DFT results

Q: What does PBEsol give for RhCuAl2 (P4/mmm) (+2% biaxial strain in the (001) plane)?
A: The lowest optical phonon at the zone centre (negative if imaginary) is 127.7 cm⁻¹.

Task: estimate the SevenNet-0 (machine-learned potential) result for In6 Ir1 O8 Si2 (Fm$\bar{3}$m, #225).
Answer: shear modulus (Hill average) 21.94 GPa, Young's modulus (Hill average) 60.72 GPa, elastic constant C11 119.6 GPa, elastic constant C12 70.96 GPa, elastic constant C44 20.49 GPa and Poisson's ratio (Hill average) 0.384

Q: What does HSE06@PBE give for rhombohedral SbI$_{3}$ (R$\bar{3}$, #148) (biaxially strained by +1% in the (0001) plane)?
A: The computed smallest direct gap is 2.557 eV.
In the lab, unstrained SbI3 (R-3) shows a band gap of 2.2 eV.

Q: What does SevenNet-0 (machine-learned potential) give for Ta$_{2}$NbN$_{3}$ (tantalum niobium nitride) (Cm, #8) (biaxially strained by +2% in the (001) plane)?
A: The energy relative to the unstrained cell is 13.73 meV/atom and the mean in-plane stress, positive in tension is 9.659 GPa.

Q: What does r2SCAN give for Cd1 Se2 Te2 Zn3 (Pm, #6)?
A: The mean distance from the Cd site to its 4 nearest neighbours is 2.755 Å.

Task: estimate the PBE result for ordered Hg$_{0.5}$Cd$_{0.5}$S (Cm, #8).
Answer: mean distance from the Cd site to its 4 nearest neighbours 2.570 Å

Q: What does PBEsol give for RbAgO (rubidium silver oxide) (I4/mmm, #139)?
A: The density is 4.859 g/cm³, the mean distance to the nearest neighbour is 2.291 Å, the lattice constant a is 9.952 Å, the lattice constant c is 5.778 Å and the mean distance from the Rb site to its 4 nearest neighbours is 2.852 Å.
When it is measured, a = 10.025, c = 5.67 Å (diffraction).

Task: estimate the PBE result for ZrMoC$_{2}$ (zirconium molybdenum carbide) (R$\bar{3}$m, #166).
Answer: density 7.626 g/cm³, mean distance to the nearest neighbour 2.235 Å, lattice constant a 3.189 Å, lattice constant c 15.67 Å and mean distance from the Zr site to its 6 nearest neighbours 2.303 Å

Q: What does PBEsol give for InCu3O2 (R-3m) (+3.6% biaxial strain in the (0001) plane)?
A: The lowest optical phonon at the zone centre (negative if imaginary) is 68.19 cm⁻¹.

Q: What does LDA give for K2 Pt1 S1 Se1 (Pmmm, #47) (biaxially strained by -0.8% in the (001) plane)?
A: The longest distance from Pt to its first shell of neighbours is 2.436 Å and the strain normal to the (001) plane is 0.509 %.

Task: estimate the PBE result for 4H-Ge (P6$_{3}$/mmc, #194) (biaxially strained by -2.4% in the (0001) plane) (remark: without LO-TO splitting).
Answer: highest zone-center phonon frequency 295 cm⁻¹
In experiments on unstrained Ge (diamond type, Fd-3m), the highest zone-centre phonon is 301 cm⁻¹ (Raman scattering).

Q: What does PET-MAD-S 1.6+D3(BJ) (machine-learned potential) give for YSc$_{2}$InN$_{4}$ (yttrium scandium indium nitride) (R$\bar{3}$m, #166) (under uniaxial strain of -2.4% in the [0001] direction)?
A: The volume is 12.1 Å³ per atom.

Task: estimate the MACE-MPA-0 (machine-learned potential) result for LiLuO$_{2}$ (lithium lutetium oxide) (R$\bar{3}$m, #166) (remark: without LO-TO splitting).
Answer: highest zone-center phonon frequency 506 cm⁻¹

Q: What does PBEsol give for Pb$_{2}$LaIrO$_{6}$ (lead lanthanum iridium oxide) (R$\bar{3}$, #148)?
A: The density of states within about 0.2 eV of the Fermi level is 0.529 states/eV per atom, the spin polarisation near the Fermi level is -23.94 % and the largest spin moment on one atom is 0.588 μB.

Q: What does PBEsol give for Mg2 O1 S1 (P4/mmm, #123) (biaxially strained by +1% in the (001) plane) (remark: without LO-TO splitting)?
A: The highest zone-center phonon frequency is 496 cm⁻¹.

Q: What does PBE give for InF$_{3}$ (indium fluoride) (Pm$\bar{3}$m, #221)?
A: The computed band gap is 3.70 eV.
Measurements on InF3 (R-3c) find a band gap of 8.2 eV.

Task: estimate the PBEsol result for NaCuS (sodium copper sulfide) (P4/nmm, #129).
Answer: volume 16.4 Å³ per atom

Task: estimate the MACE-MPA-0 (machine-learned potential) result for the Ti-Co-Al compound Ti$_{6}$Co$_{3}$Al$_{7}$ (Pmm2, #25) (pressurized to 15 GPa).
Answer: volume 13.4 Å³ per atom

Q: What does SCAN give for hcp Rh (P63/mmc) (at 4.5 GPa)?
A: The volume is 13.6 Å³ per atom.
Measurements on Rh (Fm-3m) at ambient pressure find a volume of 13.75 Å³/atom (diffraction).

Task: estimate the PBEsol result for the Cr-Tl compound Cr$_{2}$Tl (I4/mmm, #139).
Answer: lowest optical phonon at the zone centre (negative if imaginary) 126.1 cm⁻¹

Task: estimate the PET-OMat-S (machine-learned potential) result for the Lu-Cu-Al compound LuCu$_{6}$Al$_{6}$ (Immm, #71) ((001) biaxial strain, ε$_{∥}$ = +1.6%, ε$_{⊥}$ = 0).
Answer: energy relative to the unstrained cell 5.774 meV/atom and mean in-plane stress, positive in tension 3.856 GPa

Q: What does PBE give for Pb$_{3}$ZnSe$_{4}$ (lead zinc selenide) (R$\bar{3}$m, #166) (lattice fixed to that of Pb$_{3}$ZnS$_{4}$)?
A: The mean distance to the nearest neighbour is 2.857 Å and the mean distance from the Se site to its 6 nearest neighbours is 2.899 Å.

Task: estimate the rev-vdW-DF2 result for Nb$_{3}$MoSe$_{8}$ (niobium molybdenum selenide) (Pmm2, #25) ((010) biaxial strain, ε$_{∥}$ = +3%, ε$_{⊥}$ = 0).
Answer: mean distance to the nearest neighbour 2.604 Å, shortest distance from Mo to its first shell of neighbours 2.577 Å and longest distance from Mo to its first shell of neighbours 2.586 Å

Q: What does RPBE give for a freestanding sheet of Sb1 Sc1 Se2 Te1 (both in-plane lattice constants changed by +1%) (remark: doubtful)?
A: The ionization potential is 6.03 eV.

Q: What does LDA give for Ge1 S4 Sb2 (I$\bar{4}$m2, #119)?
A: The volume is 22.1 Å³ per atom.

Q: What does rVV10 give for B2 N1 P1 (Amm2, #38)?
A: The volume is 12.8 Å³ per atom.

Q: What does PBE give for RuCo2NiSi8 (P2/m) (remark: without LO-TO splitting)?
A: The highest zone-center phonon frequency is 381 cm⁻¹.

Task: estimate the PBEsol result for ScIn$_{2}$GaN$_{4}$ (scandium indium gallium nitride) (Cm, #8) (biaxially strained by -0.5% in the (001) plane).
Answer: lattice constant a 12.46 Å, lattice constant b 3.411 Å, lattice constant c 5.953 Å, density 5.929 g/cm³, mean distance to the nearest neighbour 2.033 Å and shortest distance from Sc to its first shell of neighbours 2.050 Å

Q: What does r2SCAN give for C3 Hf8 N3 (Cm, #8) (Cm atomic arrangement with 67% mixed pairs)?
A: The density of states within about 0.4 eV of the Fermi level is 0.405 states/eV per atom and the energy relative to the C2/m order with 33% unlike pairs is -21.16 meV/atom.

Task: estimate the LDA result for the Zr-Ni-Zn compound ZrNi$_{4}$Zn (F$\bar{4}$3m, #216) (under uniaxial strain of +1.6% in the [001] direction).
Answer: density of states within about 0.2 eV of the Fermi level 0.587 states/eV per atom, energy relative to the unstrained cell 1.627 meV/atom and uniaxial stress, positive in tension 2.687 GPa

Task: estimate the r2SCAN result for the Ti-W compound Ti$_{2}$W$_{3}$ (Fmmm, #69) (biaxially strained by -2.25% in the (010) plane).
Answer: density of states within about 0.2 eV of the Fermi level 1.022 states/eV per atom, energy relative to the unstrained cell 18.26 meV/atom and mean in-plane stress, positive in tension -8.210 GPa

Q: What does GFN1-xTB (tight binding) give for Mo1 S6 Se2 W3 (P3m1, #156)?
A: The computed band gap is 0.70 eV.